crystal, symmetry, theory, result, experiment
Cu3SnO4, C2/m, r²SCAN+rVV10, highest magnetic moment on any atom 0.62 μ_B; saturation magnetic polarisation Js 0.00 T; FM stabilisation energy against the most favourable competing order -8 meV per magnetic atom, -
TiNi2SiO6, #6, r²SCAN+U, E_form -2.40 eV per atom, -
BeMn6Nb6Si3As2, #143, r2SCAN meta-GGA, magnetic moment 0.00 μB per atom, -
YBC, Cmcm, r2SCAN meta-GGA, magnetic moment 0.00 μB per atom, -
BiY2O5, #2, r²SCAN+rVV10, mean atomic volume 14.3 Å^3/atom, -
K8Pb2O9, #1, derived from G0W0@HSE06, G₀W₀ quasiparticle gap opening relative to HSE06 1.62 eV, -
SnAuMnNbSi, #12, r2SCAN meta-GGA, mean atomic volume 18.1 Å^3/atom, -
(1 0 2)-oriented Mn4WSiB2 surface, #140, r2SCAN meta-GGA, work function Φ 4.41 eV, -
VSr3O5, #12, r²SCAN+U, theoretical minimum vertical gap between the valence and conduction bands 1.16 eV, -
ordered W4.75Mo0.25Si, #123, DFT (PBEsol), density 16.97 g/cc; formation energy with respect to competing phases 2 meV/atom; DOS at the Fermi level 0.34 per eV per atom, -
BiOS, P-1, "PET-MAD, harmonic, on a structure that the potential relaxed and DFT didn't", "lowest Γ-point optical phonon frequency from a machine-learned potential (negative if imaginary) 12 cm⁻¹; ω_max(Γ) (MLIP, no LO-TO splitting) 1146 cm⁻¹; lowest vibrational wavenumber among modes that double the unit cell (machine-learned force field, negative when imaginary) 6 cm⁻¹; highest phonon frequency from a machine-learned interatomic potential 1148 cm⁻¹", -
LiMn2O4, P213, r²SCAN+U, mean atomic volume 10.0 Å^3/atom, "LiMn2O4 (Fd-3m): volume = 10.01 Å³/atom (295 K, diffraction)"